First-principles data

KMo2AgC2 (space group P-6m2, #187), +1.5% [0001] uniaxial strain by PBE => electronic DOS in a window of about ±0.2 eV centered on the Fermi energy 0.661 states/eV per atom, total energy per atom referenced to zero strain 1.605 meV atom⁻¹, σ (uniaxial, tension positive) 2.405 GPa
rock-salt vanadium(IV) carbide (space group Fm-3m, #225) by r2SCAN => E_f -0.59 eV atom⁻¹; vs experimental value: formation enthalpy -101 kJ/mol, or -0.523 eV/atom (298 K)
SrPbNd4O8 (space group Amm2, #38), +3% (010) biaxial strain, out-of-plane dimension fixed by HSE06 => theoretical electronic band gap 4.21 eV
CdHgSSe (space group R3m) by PBEsol => lowest zone-center optical phonon frequency (negative if imaginary) 27.18 cm-1
WMoSe4 (space group P-6m2), +0.8% biaxial strain in the (0001) plane by GFN1-xTB (tight binding) (remark: doubtful: it relaxed to a cell whose proportions differ from the given one's by over 8%; without LO-TO splitting) => ω_max(Γ) 301 cm-1
ZrSi4CGe4 (space group R3m, #160) by LDA+SOC (remark: doubtful: it includes the strain energy of another functional's geometry) => E_f 0.27 eV atom⁻¹
M'-yttrium orthotantalate, -2% [001] uniaxial strain by PBEsol => total energy per atom referenced to zero strain 3.820 meV atom⁻¹, σ (uniaxial, tension positive) -4.814 GPa
zirconium disulphide, sheet by LDA => lowest zone-center optical phonon frequency (negative if imaginary) 163.9 cm-1
TaNbCN (space group P4/mmm, #123), (100) in-plane biaxial strain of -2.4% by revPBE => electronic DOS in a window of about ±0.2 eV centered on the Fermi energy 0.392 states/eV per atom, average Fermi velocity 8.749 10⁵ m/s
Tl2MnGeTe4 (space group I-42m, #121), (001) in-plane biaxial strain of -1.2% by PBEsol => a 8.187 angstrom, lattice constant c 6.832 angstrom, calculated density 7.592 g/cm3, ⟨d_NN⟩ 2.837 angstrom, shortest center-to-vertex distance in the Mn coordination polyhedron 2.698 angstrom, maximum distance from Mn to its first-shell neighbors 2.698 angstrom; vs experimental value: unstrained Tl2MnGeTe4 (I-42m): a = 8.399, c = 6.963 Å (175 K, diffraction)
BeAu4O6 (space group R-3m, #166) by PBEsol => theoretical direct band gap 0.519 eV
FeCoPtNi (space group Pmmm, #47) by SevenNet-l3i5 (machine-learned potential) => cell volume per atom 12.3 Å3/atom
Au2HgSiTe4 (space group I-42m) by PBEsol => cell volume per atom 30.3 Å3/atom
elemental barium (space group Im-3m, #229) by PBEsol => electronic DOS in a window of about ±0.2 eV centered on the Fermi energy 1.234 states/eV per atom, average Fermi velocity 3.662 10⁵ m/s, free-carrier plasma energy averaged over all directions 3.049 eV, product of resistivity and electron mean free path, averaged over directions 22.53 10⁻¹⁶ Ω m²
HfTiVN3 (space group P3m1), -0.8% biaxial strain in the (10-10) plane by PET-OMat-S (machine-learned potential) => cell volume per atom 10.0 Å3/atom
Ag2PdSn (space group P3m1, #156) by LDA => cell volume per atom 17.5 Å3/atom
K2SbNbO6 (space group Pmm2), -3% biaxial strain in the (100) plane, other dimensions held by LDA => theoretical electronic band gap 1.01 eV
In2GaAlO6 (space group Cm, #8), (001) in-plane biaxial strain of +1% by r2SCAN => effective mass of electrons 0.25 m_0
Mn2GaAl2Pb (space group P4mm, #99) by PBE => E_f 0.04 eV atom⁻¹
Ga2Al3P3As2 (space group R3m, #160), (0001) in-plane biaxial strain of -1.5% by PET-OMat-S (machine-learned potential) => cell volume per atom 21.4 Å3/atom
Hf2GeSiO8 (space group I-4, #82), (001) in-plane biaxial strain of -0.8% by HSE06@PBE => theoretical electronic band gap 6.65 eV
IrWO5 (space group Amm2, #38), (001) in-plane biaxial strain of +1.6% by PBE => a 3.860 angstrom, b 4.025 angstrom, lattice constant c 12.41 angstrom, calculated density 7.858 g/cm3, ⟨d_NN⟩ 1.924 angstrom, shortest center-to-vertex distance in the W coordination polyhedron 1.802 angstrom
InGaAs2 (space group P4/mmm) by LAK => theoretical electronic band gap 0.00 eV; vs experimental value: Ga0.5In0.5As (alloy, F-43m): band gap 0.72 eV (polycrystal, 300 K, direct, n = 5e16 to 2.5e18 cm-3, photoconductivity)
Fe2NF (space group R-3m, #166) by MACE-MPA-0 (machine-learned potential) => cell volume per atom 13.2 Å3/atom